r2SCAN predicts that Cr$_{2}$MgB$_{2}$ (space group I4/mmm) has a shear strain at peak stress of 20 % and a (001)[100] ideal shear strength of 15.3 GPa.

r2SCAN predicts that the (20-1) surface of V3Se4 (space group C2/m) has a surface formation energy of 0.36 J m-2.

r2SCAN+rVV10 gives AlYTeO$_{6}$ (space group P-31c) a calculated bandgap of 4.49 eV.

r2SCAN+rVV10 gives Sn$_{2}$Bi$_{2}$S$_{5}$ (space group P-3m1) a shear modulus μ of 24 GPa and a Young modulus of 61 GPa.

r2SCANh predicts that ZrRhSb (space group F-43m) has a cell volume per atom of 20.6 Å3/atom.

Measurements on C2H6TeI2 (C2/c) find a volume of 18.22 Å³/atom (120 K, diffraction). r2SCAN predicts that C2H6TeI2 (space group C2/c) has a cell volume per atom of 19.8 Å3/atom.

G₀W₀@r2SCAN, with r2SCAN's spin-orbit correction gives AlGa$_{3}$Se$_{4}$ (space group P6$_{3}$mc) (light: 405, lifetime: 1, gap: G0W0, bands: semilocal) a calculated band gap E$_{g}$ in the photovoltaic cell of 2.31 eV.

r2SCAN predicts that Pd$_{2}$ScSi$_{2}$(116) surface (space group I4/mmm) has a WF of 4.35 eV.

r2SCAN gives Ga$_{5}$Co$_{6}$Fe (space group Cmmm) a magnetization M of 0.00 μB per atom.

In experiments on InLi (Fd-3m), the volume is 19.53 Å³/atom (diffraction). r2SCAN+rVV10 predicts that NaTl-type InLi has a cell volume per atom of 19.6 Å3/atom.

As measured, SrSe (Fm-3m) has a zone-centre TO phonon of 141 cm⁻¹. r2SCAN+rVV10, harmonic gives NaCl-type SrSe a softest optical mode frequency at the Γ point (r2SCAN, negative for an unstable mode) of 141 1/cm, a highest zone-centre mode frequency from r²SCAN, neglecting LO–TO splitting of 141 1/cm, a min. cell-doubling phonon freq. (r2SCAN, imaginary as negative) of 69 1/cm, a phonon ω$_{min}$ (r2SCAN, negative if imaginary, else 0) of 0 1/cm, a highest phonon frequency calculated with r2SCAN of 206 1/cm and an average phonon frequency ⟨ω⟩ calculated with r2SCAN of 120 1/cm.

r2SCAN+DMFT at 600 K with a fixed double counting predicts that Mn$_{3}$Hf (space group P3m1) has a share of the density of states projected onto magnetic ions at the poorer gap edge in dynamical mean-field theory (0 if there is no gap or a wide band sets it) of 0.00 %.

r2SCAN predicts that Al$_{2}$MgSiN$_{4}$(110) surface (space group Pmn2$_{1}$) has a surface formation energy of 2.14 J m-2.

r2SCAN+DMFT at 600 K with a fixed double counting, paramagnetic predicts that Y3NiAlSe7 (space group P63) (double counting: fixed, bands: r2scan, kelvin: 600) has a largest long-time local moment (z component, paramagnetic DMFT) of 1.19 μB and a largest equal-time local moment along one axis in DMFT of 1.36 μB.

r2SCANh gives arsenopyrite (FeAsS) a magnetization M of 0.00 μB per atom.

HSE06 gives Ba8Mn8O21 (space group Pm) a calculated E$_{g}$^dir of 2.68 eV, a calculated E$_{g}$ (with SOC) of 2.67 eV, a mass per unit volume of 5.95 g/cm^3 and an E$_{hull}$ (compound itself excluded from the hull) of 0 meV per atom.

In the lab, CrAgSe2 (R3m) shows a band gap of 0.5 eV (ordered layered phase, single crystal, optical conductivity from reflectivity). r2SCAN gives CrAgSe$_{2}$ (space group R3m) a calculated bandgap of 0.83 eV.

r2SCAN gives Li$_{2}$Si (space group R-3m) a cell volume per atom of 16.8 Å3/atom.

r2SCAN+U predicts that FeGeO$_{3}$ clinopyroxene (space group C2/c) has a mass per unit volume of 5.11 g/cm^3 and an E$_{hull}$ (compound itself excluded from the hull) of 8 meV per atom.

derived from r2SCAN and from the RPA on the volume (on r2SCAN's orbitals) predicts that cubic K$_{3}$Sb (space group Fm-3m) has a contraction due to the RPA correction of 2.3 %.

r2SCAN gives GaZr$_{3}$O (space group Cmcm) a mass per unit volume of 7.04 g/cm^3, an E$_{hull}$ (compound itself excluded from the hull) of -2 meV per atom, an E$_{coh}$ of 6.04 eV atom⁻¹ and a density of states at the Fermi level of 0.47 per eV per atom.

r2SCAN+rVV10 predicts that Li2SrBr4 (space group C2/m) has a magnetization M of 0.00 μB per atom.

HSE06 gives IrAsTe (space group P2$_{1}$3) a calculated E$_{g}$^dir of 2.01 eV.

Experimentally, CrSi (P213) has a volume of 12.33 Å³/atom (diffraction). r2SCAN gives CrSi (space group P2$_{1}$3) a cell volume per atom of 12.3 Å3/atom.

r2SCAN predicts that Y2FeAl3 (space group R-3m) has a mass per unit volume of 4.48 g/cm^3, an E$_{hull}$ (compound itself excluded from the hull) of 23 meV per atom, an E$_{coh}$ of 4.38 eV atom⁻¹ and a density of states at the Fermi level of 0.65 per eV per atom.

r2SCAN gives AlMn$_{2}$(107) surface (space group I4/mmm) a surface formation energy of 1.86 J m-2.

r2SCAN predicts that the (331) surface of Pd7Ga (space group Fm-3m) has a surface formation energy of 1.65 J m-2.

HSE06 predicts that GaCoNa$_{2}$O$_{4}$ (space group R-3m) has a cell volume per atom of 9.7 Å3/atom.

In experiments on Zn2BaAs2 (Pnma), the volume is 23.19 Å³/atom (diffraction). r2SCAN gives α-Zn$_{2}$BaAs$_{2}$ a cell volume per atom of 23.2 Å3/atom.

r2SCAN+rVV10 predicts that MgK$_{6}$Te$_{4}$ (space group P6$_{3}$mc) has a mass per unit volume of 2.95 g/cm^3, an E$_{hull}$ (compound itself excluded from the hull) of -27 meV per atom and an E$_{coh}$ of 2.82 eV atom⁻¹.

r2SCAN predicts that MgLiRbS$_{2}$ (space group I-4m2) has a mass per unit volume of 2.57 g/cm^3, an E$_{hull}$ (compound itself excluded from the hull) of -28 meV per atom and an E$_{coh}$ of 3.56 eV atom⁻¹.

r2SCAN predicts that Cr3Ir7 (space group Amm2) has a shear modulus μ of 176 GPa and a Young modulus of 437 GPa.